Simulation summary

## BaMgF2 in R-3m
r2SCAN meta-GGA results
density of states within about 0.2 eV of the Fermi energy: 0.100 states/eV per atom

## Rb2TeCl4I2 in I4/m
LAK results
calculated minimum direct band gap: 2.459 eV

## ZrTiP2O in C2/m
GGA-PBEsol results
frequency of the lowest Γ-point optical mode (negative values denote imaginary frequencies): 99.55 1/cm

## ordered Au2Sn0.5Si0.5Bi2 in Pm
optB88-vdW results
remark: doubtful: it includes the strain energy of another functional's geometry
enthalpy of formation: 0.06 eV/atom

## Mo2IrSi3 in P4/mmm, +2% biaxial strain in the (110) plane
PBEsol+DMFT results
largest paramagnetic-state d-shell local moment at long times: 0.130 Bohr magnetons
largest instantaneous d-shell magnetic moment: 1.736 Bohr magnetons
mass enhancement m*/m: 1.115

## zirconium germanate in I4_1md
HSE06 hybrid DFT results
density: 5.706 g/cm3
⟨d_NN⟩: 1.903 angstrom
length of lattice vector a: 6.556 angstrom
c-axis lattice parameter: 6.170 angstrom
mean distance between the germanium site and the 6 closest atoms: 1.927 angstrom

## ordered Mg0.5Zn0.5Se in R-3m, +1% biaxial strain in the (0001) plane
GGA-PBEsol results
length of lattice vector a: 3.833 angstrom
c-axis lattice parameter: 18.47 angstrom
density: 5.250 g/cm3
⟨d_NN⟩: 2.678 angstrom
shortest Mg–X distance (X in the first shell): 2.733 angstrom
maximum first-shell Mg–neighbour separation r_max: 2.733 angstrom

## laitakarite (Bi4Se3), +3% biaxial strain in the (0001) plane
rVV10 results
frequency of the lowest Γ-point optical mode (negative values denote imaginary frequencies): 24.09 1/cm

## cubic BaF2 in Fm-3m, +1.6% biaxial strain in the (110) plane, other dimensions held
r2SCAN meta-GGA results
⟨d_NN⟩: 2.699 angstrom
shortest Ba–X distance (X in the first shell): 2.699 angstrom
maximum first-shell Ba–neighbour separation r_max: 2.716 angstrom

## magnesium boron nitride in P4/mmm
rev-vdW-DF2 results
remark: doubtful: it includes the strain energy of another functional's geometry
enthalpy of formation: -0.95 eV/atom

## ordered Cd0.25Mg0.75Se0.25Te0.75 in P3m1
AK13 results
electron effective mass m*: 0.33 m0

## rock-salt quicklime, +1.6% biaxial strain in the (111) plane, other dimensions held
r²SCAN+D3(BJ)-ATM results
strain-induced change in total energy: 6.159 meV/atom
average in-plane normal stress (+ tensile, − compressive): 4.375 GPa

## NiC2N2S2 in P-1
DFT-LDA results
remark: doubtful: it includes the strain energy of another functional's geometry
enthalpy of formation: 0.19 eV/atom
experimental value: NiC2N2S2 (C2/m): formation enthalpy = 22.8 kcal/mol (298 K)

## ZrCu2Hg in Fm-3m, on the lattice of ZrCu2Zn
r2SCAN meta-GGA results
frequency of the lowest Γ-point optical mode (negative values denote imaginary frequencies): 157.4 1/cm

## β-beryllia, +4.5% biaxial strain in the (110) plane
AM05 results
static ε_r: 7.8
experimental value: unstrained BeO (P63mc): static permittivity = 7.35 (293 K, dielectric measurement at 2 MHz)

## MoSnS2Te2 in C2
r2SCAN meta-GGA results
hole eff. mass (directional harmonic avg.): 0.358 m0

## CaYAuAg in F-43m
r2SCAN meta-GGA results
electron-phonon coupling strength λ: 0.404
mean free path l_e of conduction electrons at 300 K: 6.851 nm

## WCo3Cu2 in P4/mmm
r2SCAN meta-GGA results
remark: doubtful: it relaxed to a cell whose proportions differ from the given one's by over 8%
magnetic moment per atom: 0.88 μ_B/atom

## Li2LaYSe4 in P2/m
HSE06 hybrid DFT results
calculated bandgap: 2.41 eV

## CuAg8 in I4/mmm
EAM (force field) results
isotropic shear modulus μ (Hill approximation): 34.11 GPa
aggregate Young's modulus Y (VRH): 92.87 GPa
C11: 168.5 GPa
C12: 66.59 GPa
C13: 99.50 GPa
C33: 136.0 GPa

## InAu2Bi in Pm, at 8 GPa
GGA-PBEsol results
density of states within about 0.2 eV of the Fermi energy: 0.360 states/eV per atom
⟨v_F⟩: 10.04 10⁵ m/s

## Ca2RhGaN in P4/mmm
r2SCAN meta-GGA results
density of states within about 0.2 eV of the Fermi energy: 0.505 states/eV per atom

## HfNb2C3 in P-3m1
r2SCAN meta-GGA results
c-axis resistivity–mean free path product: 15.10 10⁻¹⁶ Ω m²

## Cs2KRbAgAuP2 in P1
SevenNet-l3i5 (machine-learned potential) results
compression modulus: 14 GPa

## TlMgScCl6 in P312
DFT-LDA results
hole eff. mass (directional harmonic avg.): 0.770 m0

## Si3C in P-3m1, +2% uniaxial strain along [11-20]
r2SCAN meta-GGA results
frequency of the lowest Γ-point optical mode (negative values denote imaginary frequencies): 96.19 1/cm

## LiAgB2O4 in I-4
HSE06 hybrid DFT results
calculated bandgap: 4.45 eV

## 2H-gallium(III) arsenide, +4.5% shear strain between [0001] and [11-20]
HISS results
calculated minimum direct band gap: 1.690 eV
strain-induced change in total energy: 6.134 meV/atom
σ_shear: 1.944 GPa
experimental value: unstrained GaAs (cubic, F-43m): band gap = 1.4 eV (298 K)

## MgCd2SeSTe in Cm
r2SCAN meta-GGA results
remark: without LO-TO splitting
maximum zone-center phonon frequency (no LO-TO splitting): 332 1/cm

## InScO2 in R-3m
SevenNet-l3i5 (machine-learned potential) results
remark: without LO-TO splitting
maximum zone-center phonon frequency (no LO-TO splitting): 622 1/cm

## RhInBr6 in C2
PET-OMat-S+D3(BJ) (machine-learned potential) results
compression modulus: 16 GPa

## BiSc3S2Te4 in R3m
r²SCAN+D3(BJ) results
enthalpy of formation: -1.26 eV/atom